formula	space group	case	method	remark	result	experiment
TlPt	P6/mmm, no. 191	(101̄3) face	r2SCAN	-	work function 4.24 eV	-
CuAg₃S₂	I4₁/a, no. 88	-	HSE06	-	calculated least direct gap 1.97 eV; calculated band gap with spin-orbit coupling 1.95 eV	CuAg3S2 (jalpaite, I41/amd): band gap = 1.05 eV (298 K, direct); CuAg3S2 (room-temperature tetragonal, I41/amd): band gap = 1.05 eV (powder, 300 K, diffuse reflectance)
Ta₃OsLu₁₂O₂₈	C2, no. 5	-	r2SCAN	-	volume 12.7 Å³/atom	-
NbMn₂S₆	C2/m, no. 12	-	r2SCAN+rVV10	-	formation energy -0.89 eV/atom	-
SnZn₂Zr	P4/mmm, no. 123	-	r2SCAN	-	volume 18.1 Å³/atom	-
TiSc₄N₅	I4/mmm, no. 139	(0 0 1) face	r2SCAN	on the first side of (001), N next to Sc, H to N and Sc	barrier to splitting adsorbed NH3 in r2SCAN 0.60 eV; barrier to splitting gaseous NH3 in r2SCAN 0.01 eV; transition-state energy for splitting NH3 in r2SCAN 0.005 eV	-
CsCl-type RhGd	-	-	r2SCAN	-	volume 20.5 Å³/atom	volume = 20.27 Å³/atom (diffraction)
HoIrCu	Imma	-	r2SCAN	-	shear modulus 56 GPa; Young's modulus 151 GPa	-
Ti₂₄Zn₁₁CdO₆₀	Imm2, no. 44	-	HSE06	-	calculated band gap with spin-orbit coupling 4.68 eV	-
MoNb₁₇Ti₆O₃₆	P1, no. 1	-	r2SCANh	-	volume 12.9 Å³/atom	-
defect chalcopyrite zinc gallium selenide	-	(1 0 0) face	r2SCAN+rVV10	about 0.4 eV less on a face of like energy	semilocal electron affinity 4.60 eV; semilocal ionisation energy 6.65 eV	-
AgMgGaSe3	C2221	(310) surface	r2SCAN+rVV10	-	ionization energy 5.92 eV	-